Simulation summary

* RbAuI3 (C2/m): r2SCANh unit-cell edge length a 13.405 Å, cell length b 7.949 Å, lattice parameter c 9.000 Å, β angle 117.52 degrees [measured: a = 13.447, b = 7.873, c = 8.767 Å (single crystal, 200 K, single-crystal X-ray diffraction, on the paper's own axes)]
* calcite-type FeBO3 (R-3c): PBE unit-cell edge length a 4.658 Å, lattice parameter c 14.649 Å [measured: a = 4.626, c = 14.493 Å (rhombohedral calcite structure, single crystal)]
* Fe3Al2Si4 (Cmcm): RPBE unit-cell edge length a 3.676 Å, cell length b 12.293 Å, lattice parameter c 10.139 Å [measured: a = 3.669, b = 12.385, c = 10.147 Å (293 K, diffraction, on the paper's own axes)]
* β-Ti3Au (Pm-3n): BLYP unit-cell edge length a 5.171 Å [measured: a = 5.094 Å (A15)]
* Tl (P63/mmc): r2SCANh unit-cell edge length a 3.547 Å, lattice parameter c 5.473 Å [measured: a = 3.46, c = 5.52 Å (hcp, 298 K)]
* fluorite-type SrCl2 (Fm-3m): r2SCAN-L unit-cell edge length a 6.962 Å [measured: a = 6.99 Å (CaF2 type)]
* cubic Laves phase NbCr2: PBEsol unit-cell edge length a 6.872 Å [measured: a = 6.986 Å (MgCu2 type)]
* CrCl3 (C2/m): HSE06+D3 (remark: D3 may have made this false) unit-cell edge length a 5.924 Å, cell length b 10.259 Å, lattice parameter c 6.018 Å, β angle 108.61 degrees [measured: a = 5.967, b = 10.332, c = 6.131 Å (single crystal, 293 K, single-crystal X-ray diffraction, on the paper's own axes)]
* L21 Pd2ZrAl: RPBE unit-cell edge length a 6.506 Å [measured: a = 6.394 Å (polycrystal, powder X-ray diffraction)]
* Y-124 (Ba2YCu4O8): r2SCAN+U unit-cell edge length a 3.859 Å, cell length b 27.271 Å, lattice parameter c 3.867 Å [measured: a = 3.869 Å (powder XRD, on the paper's own axes)]
* farringtonite Mg3(PO4)2: HSE06 unit-cell edge length a 5.076 Å, cell length b 8.240 Å, β angle 120.52 degrees [measured: a = 7.604, b = 8.239, c = 5.079 Å (farringtonite, Mg3(PO4)2-I, 298 K, P21/n setting, powder XRD, on the paper's own axes)]
* NaYTe4O10 (P42/nbc): PBE+D3 unit-cell edge length a 8.960 Å, lattice parameter c 13.515 Å [measured: a = 8.934, c = 13.485 Å (298 K, diffraction)]
* BaIn2O4 (P21/c): PBE unit-cell edge length a 10.554 Å, cell length b 5.915 Å, lattice parameter c 14.651 Å, β angle 110.12 degrees
* antifluorite K2Se (Fm-3m): HSE06 unit-cell edge length a 7.697 Å [measured: a = 7.692 Å (antifluorite)]
* LaAu (Pnma): PBE0 unit-cell edge length a 7.708 Å, cell length b 4.959 Å, lattice parameter c 5.837 Å [measured: a = 7.605 Å (single crystal, 295 K, single-crystal X-ray diffraction, on the paper's own axes)]
* L12 PdAu3 (Pm-3m): LDA unit-cell edge length a 3.991 Å
* Hf3Si2 (P4/mbm): r2SCAN+D3 unit-cell edge length a 6.975 Å, lattice parameter c 3.634 Å [measured: a = 6.982 Å (powder, Debye-Scherrer X-ray diffraction)]
* Nd3Ni13B2 (P6/mmm): PBE+D3 unit-cell edge length a 4.978 Å, lattice parameter c 10.835 Å [measured: a = 5.023 Å (298 K)]
* Heusler Ni2VSn: PBEsol unit-cell edge length a 5.971 Å [measured: a = 6.035 Å (diffraction)]
* cubic perovskite TlMnCl3 (Pm-3m): LAK unit-cell edge length a 5.057 Å [measured: a = 5.02 Å (G0, cubic perovskite, 330 K)]
* RbCu2VS4 (Ama2): revTPSS unit-cell edge length a 7.393 Å, cell length b 18.590 Å, lattice parameter c 5.366 Å [measured: a = 7.382, b = 18.187, c = 5.413 Å (293 K, diffraction, on the paper's own axes)]
* Cr3Ir (Pm-3n): r2SCANh unit-cell edge length a 4.810 Å [measured: a = 4.685 Å (diffraction)]
* orthorhombic CrB: r2SCAN0 unit-cell edge length a 3.337 Å, cell length b 7.972 Å, lattice parameter c 2.951 Å [measured: a = 2.969, b = 7.858, c = 2.932 Å (diffraction, on the paper's own axes)]
* alpha-USi2: r2SCANh unit-cell edge length a 3.949 Å, lattice parameter c 14.594 Å [measured: a = 3.922, c = 14.154 Å (diffraction)]
* rock-salt MgS (Fm-3m): HSE06 unit-cell edge length a 5.199 Å [measured: a = 5.2 Å (298 K, X-ray powder diffraction)]
* CdSiO3 (P21/c): LAK unit-cell edge length a 7.022 Å, cell length b 7.313 Å, lattice parameter c 15.226 Å, β angle 94.84 degrees [measured: a = 6.946, b = 7.256, c = 15.07 Å (on the paper's own axes)]
* Tl6SI4 (P4/mnc): MS2 unit-cell edge length a 9.211 Å, lattice parameter c 9.680 Å [measured: a = 9.176, c = 9.588 Å (293 K, diffraction)]
* Pb2NbO2(SeO3)2Cl (P21): HSEsol unit-cell edge length a 8.599 Å, cell length b 5.376 Å, lattice parameter c 10.692 Å, β angle 112.37 degrees
* YNiGe3 (Cmmm): PBEsol unit-cell edge length a 4.052 Å, cell length b 21.427 Å, lattice parameter c 4.035 Å [measured: a = 4.06, b = 21.529, c = 4.063 Å (SmNiGe3-type orthorhombic, powder XRD, on the paper's own axes)]
* orthorhombic CaSiN2: optB86b-vdW unit-cell edge length a 5.112 Å, cell length b 10.180 Å, lattice parameter c 14.860 Å [measured: a = 5.123, b = 10.207, c = 14.823 Å (150 K, diffraction, on the paper's own axes)]
* LiInS2 (Pna21): r2SCANh unit-cell edge length a 6.924 Å, cell length b 8.088 Å, lattice parameter c 6.516 Å [measured: a = 6.874, b = 8.033, c = 6.462 Å (orthorhombic wurtzite-type (beta-NaFeO2 type), Pna21 setting, X-ray diffraction, on the paper's own axes)]
* K2Ca(CO3)2 (R-3m): HSE06+D3 unit-cell edge length a 5.346 Å, lattice parameter c 17.871 Å [measured: a = 5.382, c = 18.156 Å (bütschliite)]